Q: What does HSE give for Al2ScLaO6 (P-3m1) (same cell size and shape as LaYAl2O6)?
A: The calculated bandgap energy is 4.68 eV.

Q: What does DFT-LDA give for gamma-Si3N4?
A: The calculated bandgap energy is 3.27 eV.
As measured, it has a band gap of 4.85 eV (powder, soft X-ray emission and absorption).

Task: estimate the r²SCAN result for Sc3GaIn4N8 (P3m1).
Answer: calculated bandgap energy 1.16 eV

Q: What does optB88-vdW give for L12 Co3W?
A: The calculated bandgap energy is 0.00 eV.